CaNi2As2 (#139) by DFT (r2SCAN) -> Drude plasma energy ħΩ_p 4.85 eV, r.m.s. Fermi speed 5.71 ×10⁵ m/s, resistivity–mean free path product (ρλ) 12.2 ×10⁻¹⁶ Ω m², min. plasma freq. 4.34 eV, Drude plasma energy (maximum over directions) 5.75 eV, ρλ product along the best axis 9.53 ×10⁻¹⁶ Ω m² [expt.: plasma energy 4.34 eV (single crystal, in the basal plane, 300 K, ab-plane reflectance)]
RhInGa3 (#1) by DFT (r2SCAN) -> avg. Bader charge (Rh) -0.95 e, avg. Bader charge (In) 0.32 e, avg. Bader charge (Ga) 0.21 e
La3SnO (Cmmm) by r²SCAN+rVV10 -> C11 127 GPa, C12 38.1 GPa, C13 38.7 GPa, C22 99.7 GPa, C23 35.6 GPa, C33 144 GPa
C3H4N4 (P21/c) by hybrid DFT (HSE06) -> computed band gap 3.54 eV
La2CdIn5 (#139) by DFT (r2SCAN) -> ε′(633 nm) -20, ε2 at 633 nm 21
CuMnFeO4 (#91) by r²SCAN+U -> main component Vzz of the EFG tensor at Cu -1.62 ×10²¹ V/m², Cu-site field-gradient asymmetry parameter 0.86, Cu NQCC (absolute value) 8.62 MHz, highest Cu NQR frequency 4.81 MHz, main component Vzz of the EFG tensor at Mn -1.26 ×10²¹ V/m², Mn-site field-gradient asymmetry parameter 0.61
K2ZrAs2S6 (#147) by r²SCAN+rVV10 -> nearest-neighbour As–S distance 2.27 Å, nearest-neighbour Zr–S distance 2.58 Å, nearest-neighbour K–S distance 3.18 Å
W2Ru5Ir (#38) by DFT (r2SCAN) -> ε′(633 nm) 16, ε2 at 633 nm 38
LaCu2SnSb (#129) by DFT (r2SCAN) -> volume 21.5 Å³/atom
NaAlSi (#129) by DFT (r2SCAN) -> imaginary part of the interband dielectric function at 3 eV 40, imaginary part of the interband dielectric function at 5 eV 8.9
CaYb2SbBr3 (P4/mmm) by r²SCAN+rVV10 -> Sb NQCC (absolute value) 0.066 MHz, highest Sb NQR frequency 0.020 MHz
C2H8Ag2ClN5O3S2 (P-1) by r²SCAN+rVV10 shifted to the HSE06 gap -> index of refraction at 30° to the b-axis for a wavelength of 589 nm 1.73, 589 nm refractive index for polarization 48° off the c-axis 2.00, refractive index at 589 nm in a direction 35° from the a axis 2.01
Ba3NdIrO6 (#167) by DFT (r2SCAN) -> valence-band hole effective mass within the ab plane 4.4 m₀, hole effective mass along the c axis 5.1 m₀
α-Po by r²SCAN+rVV10 -> reflectance at a wavelength of 450 nm 98 %, reflectance at a wavelength of 550 nm 98 %, reflectance at a wavelength of 633 nm 98 %, reflectance at a wavelength of 650 nm 98 %
BaRuZnH6 (#149) by DFT (r2SCAN) -> effective mass of conduction electrons within the a–b plane 1.5 m₀, effective electron mass in the c direction 0.94 m₀
PbMnInCl5 (#15) by r²SCAN+U+rVV10 -> volume 30.8 Å³/atom
Lu2MoO6 (#121) by DFT (r2SCAN) -> band-gap shift per unit pressure -15.9 meV/GPa, computed band-gap deformation potential dE_g/d ln V 2.29 eV, computed derivative of the smallest direct gap with respect to ln V 1.21 eV, bulk modulus 144 GPa
LaTa2Fe9 (#166) by DFT (r2SCAN) -> magnetic moment 1.55 μ_B/atom
CsFeIO6 (#149) by DFT (r2SCAN) -> CBM effective mass 4.70 m₀
Tc3Pt (#194) by DFT (r2SCAN) -> optical absorption per unit volume of a small spherical particle in water between 400 and 700 nm 5.1 μm²/μm³, optical absorption per unit volume of a small spherical particle in water between 700 and 1350 nm 2.7 μm²/μm³
Y8GaGe5 (#82) by DFT (r2SCAN) -> 4s-projected electron count per Ge site in the occupied bands 1.4, barycentre of the filled part of the Ge 4s band referenced to the Fermi energy -7.92 eV, 4p-projected electron count per Ge site in the occupied bands 3.2, barycentre of the filled part of the Ge 4p band referenced to the Fermi energy -1.66 eV
CuHgH2F6 (P21/c) by DFT (r2SCAN) -> electron effective mass me* at 5° from the (001) normal 3.9 m₀, electron mass 5° off the a-axis 37 m₀
SrRh2 (#194) by DFT (r2SCAN) -> unscreened intraband plasma energy 4.02 eV, lowest bare plasma energy over all polarisations 3.13 eV, lowest plasmon energy 9.36 eV, plasmonic FOM (−Re ε/Im ε) at 633 nm 0.33, opaque-surface solar absorptance α_sol 37 %, luminous transmittance of a 10 nm thick film 25 %
SrLaPdAu (#38) by DFT (r2SCAN) -> volume 27.3 Å³/atom